Ba2CoGe2O7 (P-421m): calculated and measured properties

Lattice constant a. Calculations give 8.386 Å with DFT-r2SCAN and 8.462 Å with PBE+U. In the lab it is 8.39 Å (tetragonal melilite, single crystal, 300 K, single-crystal neutron diffraction), 8.392 Å (300 K, diffraction) and 8.41 Å (tetragonal, isostructural to Ba2CuGe2O7, single crystal, 10 K, neutron diffraction).

Néel temperature. Calculations give 6.2 K with r²SCAN+U. Experiment gives 6.7 K (melilite, single crystal, neutron diffraction) and 7 K (approximate).

Lattice constant c. Calculations give 5.62 Å with PBE+U and 5.563 Å with DFT-r2SCAN. Experiment gives 5.537 Å (tetragonal, isostructural to Ba2CuGe2O7, single crystal, 10 K, neutron diffraction), 5.56 Å (tetragonal melilite, single crystal, 300 K, single-crystal neutron diffraction) and 5.561 Å (300 K, diffraction).